- PtNi4V (P21/m): r²SCAN N(E_F) including spin-orbit coupling 0.95 per eV per atom, cohesive energy per atom with spin-orbit coupling (SOC) 4.87 eV/atom
- Pt5Ge2 (P4/mmm): r²SCAN partial DOS of Pt 5d states at E_F per eV and Pt atom 0.14, partial DOS of Ge 4s states at E_F per eV and Ge atom 0.008, partial DOS of Ge 4p states at E_F per eV and Ge atom 0.059
- Gd5Lu3O12 (I212121): r²SCAN single-crystal elastic constant C11 218 GPa, single-crystal elastic constant C12 112 GPa, single-crystal elastic constant C13 112 GPa, single-crystal elastic constant C22 220 GPa, single-crystal elastic constant C23 112 GPa, single-crystal elastic constant C33 221 GPa
- Y3TiAl8 (R3m): r²SCAN mean atomic volume 19.2 A^3/atom
- AgHfMgSc (P4mm): r²SCAN E_f -0.09 eV/atom
- trigonal Bi2Ge2Te5: r²SCAN+rVV10 E_f -0.14 eV/atom; vs observed: formation enthalpy = -210 kJ/mol (powder, 298 K, EMF of concentration cells)
- PtRh3W (P-1): r²SCAN mean atomic volume 14.4 A^3/atom
- GaZnPd2La (I-4m2): r²SCAN plasma frequency ω_p 5.43 eV, square root of the mean-square Fermi velocity 6.38 ×10⁵ m/s, ρ_0 × λ 11.0 ×10⁻¹⁶ Ω m², ħω_p,min 3.79 eV, largest principal plasma frequency 6.08 eV, ρ_0λ along the best axis 8.81 ×10⁻¹⁶ Ω m²
- orthorhombic FeMnP: r²SCAN rigidity modulus 109 GPa, Young's modulus (Y) 274 GPa, Poisson's ratio 0.26, calculated density 6.78 g/cm3, bulk modulus (K) 184 GPa, universal anisotropy index (5G_V/G_R + K_V/K_R − 6) 0.21
- LuCoH3 (Cmcm): HSE theoretical E_g^dir 1.01 eV
- Ba2RhAg (R3m): r²SCAN+rVV10 (remark: metallic, and in good metals electrons carry most of the heat) Pugh's ratio B/G 4.25, longitudinal elastic wave velocity (v_l) 2.26 km/s, transverse sound velocity 0.96 km/s, average sound speed v_avg 1.08 km/s, Debye temperature θ_D 96 K, κ_L,min 0.21 W/(m K)
- ordered ScHf0.5Zr0.5 (Pmm2): r²SCAN CIE 1976 lightness 78, CIELAB red-green coordinate a* 1, yellowness (b*) 8, C* (CIELAB color) 8
- SnYTlBr6 (P-31c): r²SCAN+rVV10 shifted to the HSE06 gap refractive index for 589 nm light polarised normal to the c axis 2.17, n_c(589 nm) 2.09
- GaNi2Y2 (Cmmm): r²SCAN mean Bader charge on yttrium atoms 1.58 e, mean Bader charge on nickel atoms -1.05 e, mean Bader charge on gallium atoms -1.06 e
- Ga2Cu3Sc (P63/mmc): r²SCAN CIE 1976 lightness 81, CIELAB red-green coordinate a* -1, yellowness (b*) 1, C* (CIELAB color) 2
- In9Pd2Sr3 (Immm): r²SCAN Re(ε) at 633 nm -4.5, imaginary part of the relative permittivity at 633 nm 21
- Sn2PaK3O6 (P-3m1): r²SCAN shifted to the HSE06 gap refractive index extrapolated to infinite wavelength 1.97, electronic contribution to the dielectric constant 3.89, optical constant n at 589 nm 2.05, Δn (long-wavelength limit) 0.092, birefringence value (Δn) at λ = 589 nm 0.127, Abbe value 17
- CsTaSBr4 (C2): r²SCAN+rVV10 hole effective mass along [010] 1.1 m_e, hole mass along the a-axis 5.6 m_e, out-of-plane hole effective mass (⊥ ab) 19 m_e
- C19H14N2 (P-1): r²SCAN+rVV10 single-crystal elastic constant C45 1.3 GPa, single-crystal elastic constant C46 -0.8 GPa, single-crystal elastic constant C56 2.8 GPa
- Sc2SiO7C (P-1): HSE theoretical E_g^dir 5.96 eV, theoretical E_g^SOC 5.81 eV
- Zn2Ag5Sr4 (P2/m): r²SCAN volume-normalized absorption cross section of a small nanosphere in water (400–700 nm) 31 μm²/μm³, volume-normalized absorption cross section of a small nanosphere in water (700–1350 nm) 6.8 μm²/μm³
- Ca3YIn4 (P4/mmm): r²SCAN mean atomic volume 27.8 A^3/atom
- SnPb3Sr3S8 (R-3m): r²SCAN+rVV10 mean Bader charge on strontium atoms 1.53 e, mean Bader charge on lead atoms 1.08 e, mean Bader charge on tin atoms 1.70 e, mean Bader charge on sulfur atoms -1.19 e
- TlGeAsO4 (P21/m): r²SCAN+rVV10 shifted to the HSE06 gap threshold energy for direct absorption of 1 per micrometer 4.20 eV, theoretical onset–gap separation (E_onset − E_gap) 0.04 eV, threshold energy for direct absorption of 10 per micrometer 4.72 eV, direct absorption coefficient at 589 nm 0.00 per μm, ideal PCE at 0.5 μm absorber thickness (direct transitions only) 0.0 %